Computed values

[r²SCAN] Li2BaPa2O7 (I4/mmm): volume = 15 Å³ per atom
[r²SCAN] Zr5NiSb3 (P63/mcm): volume = 21 Å³ per atom
[r²SCAN] Y6Fe2Bi (Immm): volume = 27 Å³ per atom
[r²SCAN] YbBe13 (Fm-3c): volume = 9 Å³ per atom
[r²SCAN] Ru3NbTa2 (#123): volume = 16 Å³ per atom
[r²SCAN] AlZn8Mg3 (#160): volume = 16 Å³ per atom
[r²SCAN] LaRu2In2B (P4/mmm): volume = 19 Å³ per atom
[r²SCAN+rVV10] CeRb3P2Se8 (#14): volume = 31 Å³ per atom
[r²SCAN] Cs2CrUO12I2 (#14): volume = 19 Å³ per atom [experiment: volume = 18.48 Å³/atom (193 K, diffraction)]
[r²SCAN+rVV10] TlCs2IBr2 (#139): volume = 45 Å³ per atom
[r²SCAN+rVV10] C15H10ClNOS2 (P-1): volume = 11 Å³ per atom
[r²SCAN] Ga3ZnAu4Y2 (#115): volume = 20 Å³ per atom
[r²SCAN+rVV10] Ga4SiSe7 (#7): volume = 26 Å³ per atom
[r²SCAN+rVV10] CuPbRbCl4 (#11): volume = 26 Å³ per atom
[r²SCAN] CoLaSiN (#129): volume = 15 Å³ per atom
[r²SCAN] Zn2Pt2MgSr (#164): volume = 20 Å³ per atom
[r²SCAN] Ga2IrRhSr (#119): volume = 19 Å³ per atom
[r²SCAN+rVV10] SnSr2S4 (#62): volume = 30 Å³ per atom [experiment: SnSr2S4 (Ama2): volume = 26.61 Å³/atom (diffraction)]
[r²SCAN] antiperovskite TlY3C (#221): volume = 24 Å³ per atom
[r²SCAN] GaCo3 (#139): volume = 12 Å³ per atom
[r²SCAN] Mg17La2 (#166): volume = 25 Å³ per atom [experiment: Mg17La2 (P63/mmc): volume = 25.05 Å³/atom (diffraction)]
[r²SCAN+rVV10] InCdCsTe3 (#15): volume = 40 Å³ per atom [experiment: volume = 39.58 Å³/atom (293 K, diffraction)]
[r²SCAN] Fe4VZr (#216): volume = 14 Å³ per atom
[r²SCAN+U+rVV10] Tl3SrMn2Cl9 (P-3m1): volume = 28 Å³ per atom